Simulation summary

| Compound | Symmetry | System | measured | Theory | Remark | Result |
|---|---|---|---|---|---|---|
| β-sodium disulfide | No. 194 | - | Na2S2 (R-3m): volume = 26.23 Å³/atom (diffraction) | r2SCAN | - | atomic volume 22.0 Å3/atom |
| alpha-PbAlO(BO₃) | - | - | - | vdW-DF3-opt2, Reuss's bound, as under hydrostatic pressure | - | bulk modulus B 76 GPa |
| tetragonal CoGa₃ | No. 136 | - | - | rVV10 | - | spin contribution to the Co magnetic moment 0.00 μB |
| tetragonal Heusler Rh₂FeSn | - | - | - | r2SCAN0 | - | spin contribution to the Rh magnetic moment 0.46 μB; spin contribution to the Fe magnetic moment 3.72 μB |
| 1T-VSe2 | P-3m1 | - | - | r2SCAN+D3 | - | formation energy per atom -0.83 eV per atom |
| cubic Cd₄As₂I₃ | No. 205 | r2SCAN+rVV10 optimized structure | - | r2SCANh | - | calculated direct gap E_g^dir 2.37 eV |
| γ-Ni₃₁Si₁₂ | - | - | - | HSE06+D3 | - | elastic stiffness c33 346 GPa; elastic stiffness c44 74.5 GPa; elastic stiffness c66 82.9 GPa |
| A15 V3Ga | Pm-3n | - | a = 4.82 Å (A15) | PBE+D3 | - | unit cell dimension a 4.716 Å |
| m-hafnium oxide | - | structure relaxed at the r²SCAN level | band gap = 5.7 eV (monoclinic) | HSE06 | - | calculated VBM–CBM gap 5.63 eV |
| hexagonal Gd₅Si₃ | No. 193 | - | - | AM05 | - | magnetic moment 4.62 Bohr magnetons per atom |
| cochromite (cobalt chromite) | - | - | - | PBEsol+U | of the electrons alone, at long wavelengths, on the crystal relaxed again in that, with a U of 3.32 eV on Co and 2.8 eV on Cr | index of refraction 2.47; Δn 0.000 |
| α-phosphorus sesquisulfide | - | - | a = 10.456, b = 9.548, c = 13.625 Å (diffraction, on the paper's own axes) | HSEsol | - | unit cell dimension a 10.397 Å; lattice parameter b 9.548 Å; unit cell dimension c 14.433 Å |
| AlBr3 | P21/c | - | volume = 34.16 Å³/atom (293 K, diffraction) | r2SCAN | - | atomic volume 35.5 Å3/atom |
| Zr₂InC MAX phase | - | - | - | rVV10 | - | isotropic modulus of rigidity 81.1 GPa; E_iso 198 GPa; isotropic Poisson's ratio 0.219; elastic stiffness c11 243 GPa; elastic stiffness c12 61.7 GPa; elastic stiffness c13 58.6 GPa |
| rhombohedral sodium indate | No. 166 | - | - | vdW-DF-cx | - | atomic volume 12.5 Å3/atom |
| KTP-type rubidium titanyl arsenate | - | - | - | revPBE | - | static dielectric constant ε_0 18.8 |